First-principles data

Compound & Space group & System & Functional & Average volume per atom [Å^3/atom] & expt. \\
\hline
ordered Mg$_{0.25}$Cd$_{0.75}$S & P$\bar{4}$3m & - & r²SCAN & 25 & - \\
Zr$_{3}$Se$_{2}$ & I4/mmm & - & LDA & 20 & - \\
Cu$_{2}$SnTe$_{3}$ & Imm2 & pressurized to 4.5 GPa & GGA-PBEsol & 26 & - \\
MgZnSi & F-43m & - & r²SCAN & 19 & - \\
Mg$_{2}$SiO$_{4}$ & P$\bar{3}$m1 & - & LDA & 10 & Mg2SiO4 (Pnma): volume = 10.31 Å³/atom (77 K, diffraction) \\
chalcopyrite ZnGeAs$_{2}$ & I$\bar{4}$2d & - & PBEsol+D3(BJ) & 22 & volume = 22.40 Å³/atom (diffraction) \\
CuAlS$_{2}$ & P3m1 & - & r²SCAN & 16 & CuAlS2 (I-42d): volume = 18.57 Å³/atom (diffraction) \\
SrPbCl$_{4}$ & P4/mmm & - & optB88-vdW & 29 & - \\
Cu2HgPbTe4 & I-42m & - & GGA-PBEsol & 30 & - \\
Sc$_{4}$Zn$_{3}$CuSn$_{4}$ & Imm2 & - & PET-OMAD-S (machine-learned potential) & 19 & - \\
LiBaInSb$_{2}$ & I$\bar{4}$m2 & - & MACE-MPA-0 (machine-learned potential) & 31 & - \\
HfCuP & P$\bar{6}$m2 & - & WC & 15 & - \\
RbNa$_{2}$AgO$_{2}$ & Pnnm & - & GGA-PBEsol & 19 & - \\
CdGePBi & I2$_{1}$2$_{1}$2$_{1}$ & - & BEEF-vdW & 30 & - \\
HgBi$_{2}$ & P$\bar{3}$m1 & - & AM05 & 31 & - \\
RbNaCdS$_{2}$ & I$\bar{4}$m2 & - & r²SCAN & 27 & - \\